First-principles data

Crystal & Symmetry & Case & Functional & Result & observed \\
\hline
2H-TaSe2 & P63/mmc & - & r2SCAN+D3(BJ) & length of lattice vector a 3.448 Å; unit-cell parameter c 12.78 Å & a = 3.436 Å (powder XRD) \\
Al2PCl & Pmn21 & - & PBE+D3(BJ) & length of lattice vector a 3.625 Å; cell length b 10.93 Å; unit-cell parameter c 4.899 Å; ρ 2.060 g cm⁻³; nearest-neighbor distance averaged over all atoms 2.252 Å; mean interlayer d-spacing 10.93 Å & - \\
Bi2LuO4Cl & P4/mmm, No. 123 & Cl-site S, 1 out of 4 & GGA-PBE & length of lattice vector a 3.848 Å; unit-cell parameter c 8.968 Å; mean dopant–neighbour distance over the 20 closest atoms 3.592 Å; relative change in volume per atom -1.153 % & - \\
NiRu5Ti4 & P4/mmm, No. 123 & Ru-site Fe (next to 4 Ni, 6 Ru and 4 Ti), with 20% iron & GGA-PBEsol & length of lattice vector a 3.040 Å; unit-cell parameter c 14.62 Å; mean dopant–neighbour distance over the 14 closest atoms 2.701 Å; relative change in volume per atom -1.655 % & - \\
ordered NbAs0.5P0.5 & Imm2, No. 44 & As-site Se, with 20% selenium & GGA-PBEsol & length of lattice vector a 3.353 Å; cell length b 3.398 Å; unit-cell parameter c 11.47 Å; mean dopant–neighbour distance over the 6 closest atoms 2.598 Å; relative change in volume per atom 0.016 % & - \\
Ti3LiS6 & P-3m1, No. 164 & S-site P (site 2 of 3), 1 out of 18 & PBE+D3(BJ) & length of lattice vector a 3.358 Å; unit-cell parameter c 17.01 Å; mean dopant–neighbour distance over the 3 closest atoms 2.441 Å; relative change in volume per atom -1.108 % & - \\
GaInO3 & R3c, No. 161 & - & GGA-PBEsol & length of lattice vector a 5.261 Å; unit-cell parameter c 13.80 Å & - \\
Sn5Ge2Si5 & Pmm2 & Ga substituting for Si (site 4 of 5), 1 in 10 & GGA-PBEsol & length of lattice vector a 4.167 Å; cell length b 4.178 Å; unit-cell parameter c 18.05 Å; mean dopant–neighbour distance over the 4 closest atoms 2.530 Å; relative change in volume per atom 0.482 % & - \\
Ba2ZrSnO6 & P4/mmm & Cl substituting for O (next to 1 Sn and 1 Zr), 1 in 24 & GGA-PBEsol & length of lattice vector a 5.981 Å; unit-cell parameter c 4.174 Å; mean dopant–neighbour distance over the 2 closest atoms 2.475 Å; relative change in volume per atom 4.424 % & - \\
Cu3TeS3Cl & R3m, No. 160 & with +0.8% equibiaxial strain applied parallel to (0001) & GGA-PBE & length of lattice vector a 7.497 Å; unit-cell parameter c 10.26 Å & unstrained Cu3TeS3Cl (R3m): a = 7.35, c = 10.387 Å (diffraction) \\
B2PAs & P-4m2 & - & r²SCAN & length of lattice vector a 3.292 Å; unit-cell parameter c 4.662 Å & - \\
MgB2 (magnesium diboride) & Cmmm, No. 65 & - & GGA-PBE & length of lattice vector a 3.074 Å; cell length b 5.326 Å; unit-cell parameter c 3.519 Å; ρ 2.647 g cm⁻³; nearest-neighbor distance averaged over all atoms 2.015 Å; mean interatomic distance between magnesium and its 12 nearest neighbouring atoms 2.499 Å & MgB2 (P6/mmm): density 2.57 g/cm³ \\
wurtzite zinc oxide & P63mc, No. 186 & O-site N, with 25% nitrogen & GGA-PBEsol & length of lattice vector a 3.191 Å; unit-cell parameter c 5.301 Å; mean dopant–neighbour distance over the 4 closest atoms 1.952 Å; relative change in volume per atom -0.871 % & - \\
HfZr2Ba3O9 & P-3m1, No. 164 & Ba-site Sr (site 2 of 2), 1 out of 6 & GGA-PBE & length of lattice vector a 5.951 Å; unit-cell parameter c 7.286 Å; mean dopant–neighbour distance over the 12 closest atoms 2.960 Å; relative change in volume per atom -0.629 % & - \\
GaP (gallium phosphide) & - & (10-10)-oriented film, around 10 Å in thickness & GGA-PBEsol & length of lattice vector a 3.831 Å; cell length b 6.314 Å; nearest-neighbor distance averaged over all atoms 2.311 Å; thickness excluding van der Waals radii 8.185 Å & - \\
ordered Mg0.25Zn0.75O & P3m1, No. 156 & Zn-site Al (site 2 of 3), -2% biaxial strain in the (0001) plane, 1/12 doping & GGA-PBEsol & length of lattice vector a 3.186 Å; unit-cell parameter c 10.58 Å; mean dopant–neighbour distance over the 4 closest atoms 1.803 Å; relative change in volume per atom 0.032 % & - \\